Computed values

| crystal | symmetry | functional | cell volume per atom [Å³/atom] | lab value |
|---|---|---|---|---|
| CuGeSiP3 | #9 | r2SCAN | 18.5 | - |
| TiSb2 | I4/mcm | r2SCAN | 21.7 | volume = 21.42 Å³/atom (293 K, diffraction) |
| CuZn2AlSe4 | #121 | r2SCAN | 22.2 | - |
| Mo2Ni3Ge | P63/mmc | PBEsol | 12.2 | - |